DFT results

LaBi3O6 (P6/m) by r2SCAN+rVV10 => V/N 18.2 A^3/atom
CuAuCrO5 (P21/m) by r2SCAN+U => V/N 14.0 A^3/atom
LuOsPd (P1) by r²SCAN => V/N 17.7 A^3/atom
InZrTaN4 (Pnma) by r²SCAN => V/N 12.0 A^3/atom
MnCuZnP2 (Immm) by r2SCAN+rVV10 => V/N 13.2 A^3/atom
Ca6NbO8 (Fm-3m) by r²SCAN => V/N 14.3 A^3/atom
ordered Hg0.4Zn0.6Te (C2) by r2SCAN+rVV10 => V/N 30.5 A^3/atom
LaY2Ti4N8 (I4/mmm) by r²SCAN => V/N 13.2 A^3/atom
SnW2O7 (P2/c) by HSE => V/N 13.5 A^3/atom
Zr2MoO6 (P-1) by r2SCAN+U => V/N 11.4 A^3/atom
ScNi4P2 (P42/mnm) by r²SCAN => V/N 12.0 A^3/atom
Sr3Ni8B8 (C2/m) by r²SCAN => V/N 15.7 A^3/atom
PbTiO3 (Pcca) by r²SCAN => V/N 15.5 A^3/atom; vs lab value: PbTiO3 (P4mm): volume 12.67 Å³/atom (158 K, diffraction)
HfAgSn2 (C2) by r²SCAN => V/N 21.3 A^3/atom
Ru3V2O10 (P42/mnm) by r2SCAN+rVV10 => V/N 10.1 A^3/atom
Ba2CaMoO6 (Fm-3m) by r²SCAN => V/N 14.8 A^3/atom; vs lab value: volume 14.71 Å³/atom (diffraction)
Na4MoSe5 (P1) by r²SCAN => V/N 24.6 A^3/atom
FrAcPo2 (R-3m) by r2SCAN+rVV10 => V/N 49.2 A^3/atom
WMoO5 (P-1) by r2SCAN+rVV10 => V/N 11.6 A^3/atom
BaSr2MoSe6 (P1) by r²SCAN => V/N 29.0 A^3/atom
InBi (Pnma) by r2SCAN+rVV10 => V/N 31.9 A^3/atom; vs lab value: InBi (P4/nmm): volume 29.88 Å³/atom (diffraction)
Sc2B3N5 (Imm2) by r²SCAN => V/N 12.1 A^3/atom
MnAgAs (P4/nmm) by r²SCAN => V/N 17.9 A^3/atom
ordered Hg0.5Zn0.5I (I-4m2) by r²SCAN => V/N 38.0 A^3/atom
TiTa3WB5O20 (Imm2) by HSE => V/N 8.6 A^3/atom
Sm2Zr3Ge4 (P21/c) by r²SCAN => V/N 21.4 A^3/atom
NbSiO4 (P1) by r2SCAN+rVV10 => V/N 13.5 A^3/atom
TlInO2(OH)2 (Pm) by r2SCAN+rVV10 => V/N 10.5 A^3/atom
Bi2Ni2S5 (C2/m) by r2SCAN+rVV10 => V/N 19.9 A^3/atom
LaHfNbO5 (P21) by r2SCAN+rVV10 => V/N 13.1 A^3/atom
Mn2IrAl (Cmcm) by r²SCAN => V/N 13.9 A^3/atom
Cu3Mg2GaO8 (P4332) by r²SCAN => V/N 10.2 A^3/atom